Mg₂O₈Pt₃ (space group #160) by r2SCAN meta-GGA -> r2SCAN Boltzmann-transport lattice thermal conductivity κl along the best-conducting direction at 300 K 39.11 W/(m K)
CdHgSb₂ (space group #19) by r2SCAN+rVV10 -> calculated band-gap energy 0.07 eV
OsTi₂W (space group #225) by r2SCAN meta-GGA -> magnetic moment 0.00 μB per atom
2H-MoSe2 (space group P63/mmc) by DD-r2SCANH with spin-orbit coupling -> calculated band-gap energy 1.34 eV [expt.: band gap 1.1 eV (2H, bulk, indirect)]
LuNdO₆Sc₂ (space group #26) by r2SCAN meta-GGA -> ΔEf -3.79 eV atom⁻¹
Au₂PaSn (space group #139) by r2SCAN meta-GGA -> ΔEf -0.42 eV atom⁻¹
molybdenum oxytrifluoride (MoOF₃) (space group #44), temperature: 300 by HSE06+D3 -> 4ph share of the total scattering rate of heat-carrying phonons at 300 K (HSE06 phonon BTE) 25.7 %, Λ50 at 300 K (phonon BTE, HSE06) 8.4 nm
As₂CdMg₂(110) surface (space group #43) by r2SCAN+rVV10 -> surface energy σ 0.72 J/m2
Li2LaScCd2BiSbAs2 (space group P3m1) by r2SCAN meta-GGA -> mean atomic volume 25.2 A^3/atom
Mg5ZnSb2As2 (space group P3m1), temperature: 300, bands: hse06, carriers: electrons, doping: 19 by r2SCAN's bands fitted to HSE06's (with spin-orbit coupling) -> band gap used in the calculation (HSE06 with spin-orbit coupling) 0.43 eV
B₂GeMo₄V (space group #140) by r2SCAN meta-GGA -> magnetic moment 0.00 μB per atom
ReS₄V (space group #57) by r2SCAN+rVV10 -> mean atomic volume 17.3 A^3/atom
beryllium silicon nitride (BeSiN₂) (space group #112) by DD-RSH-CAM -> calculated band-gap energy 5.72 eV
Co₄S₃Sn₆Te₃(101̄1) surface (space group #146), no spin by r2SCAN meta-GGA (remark: may be polar) -> surface energy σ 0.76 J/m2
scandium monosulfide (ScS) (space group #194) by r2SCAN meta-GGA -> crystal density 3.61 g/cm³, energy above the lowest-energy combination of other phases 11 meV/atom, atomization energy per atom 5.60 eV atom⁻¹, density of states at the Fermi level 0.44 per eV per atom [expt.: ScS (Fm-3m): density 3.59 g/cm³ (pycnometry)]
Sc6C2O2N (space group C2/m), spin-orbit: if heavy by r2SCAN meta-GGA -> line resistivity at 8 nm linewidth and 300 K (square cross-section, r2SCAN with any spin-orbit coupling correction) 33.1 μΩ cm
Mg₄NO₅Ti₂ (space group #164) by r2SCAN meta-GGA -> elastic shear modulus 139 GPa, Young's modulus E 336 GPa
copper aluminum disulfide (CuAlS₂) (space group #112) by DD-r2SCANH with spin-orbit coupling -> calculated band-gap energy 3.34 eV [expt.: CuAlS2 (I-42d): band gap 3.5 eV (optical absorption and thermoreflectance)]
Au₂Li₂SbSn (space group #115) by DFT (PBEsol) -> crystal density 8.64 g/cm³, density of states at the Fermi level 0.39 per eV per atom
BeCo₂O₄ (space group #227) by r2SCAN meta-GGA -> electronic contribution to the dielectric constant from r2SCAN 6.44
AgCoNiO₄ (space group #11) by HSE06 hybrid DFT -> calculated minimum direct band gap 1.86 eV
Ni₄O₅(001) surface (space group #87) by r2SCAN meta-GGA -> workfunction 5.10 eV
Be₄MgS₅ (space group #82) by HSE06 hybrid DFT -> calculated minimum direct band gap 4.64 eV
Ag₂CdGeS₄ (space group #31) by r2SCANh -> mean atomic volume 23.0 A^3/atom
ZnTaNbO6 (space group Pbcn) by HSE06 hybrid DFT -> magnetic moment 0.00 μB per atom
indium monosulfide (InS) (space group #64) by r2SCAN+rVV10 -> magnetic moment 0.00 μB per atom
CoAsTe (space group P213) by HSE06 hybrid DFT -> calculated band-gap energy 1.03 eV
CdGe6Te7 (space group R3), temperature: 600, bands: hse06, carriers: holes, doping: 19 by strained cells' levels (r2SCAN, without spin-orbit coupling) -> hole deformation potential Ξh 2.4 eV
Mg₄O₅W (space group #166) by r2SCAN+U (remark: the magnetic order is undecided) -> maximum local moment m_max 0.17 Bohr magnetons, saturation magnetisation μ_0M_s 0.00 T, magnitude of the spin polarisation P at the Fermi energy 0.00 %, energy advantage of parallel spin alignment over the best alternative arrangement -2 meV per magnetic atom
HfPo₂Te₃(041) surface (space group #63) by r2SCAN+rVV10 -> surface energy σ 0.21 J/m2
CrO₁₂Sr₄V₃ (space group #65) by r2SCAN+U -> crystal density 5.45 g/cm³, energy above the lowest-energy combination of other phases 23 meV/atom
HfNb₂Ti (space group #216) by r2SCAN meta-GGA -> mean atomic volume 18.9 A^3/atom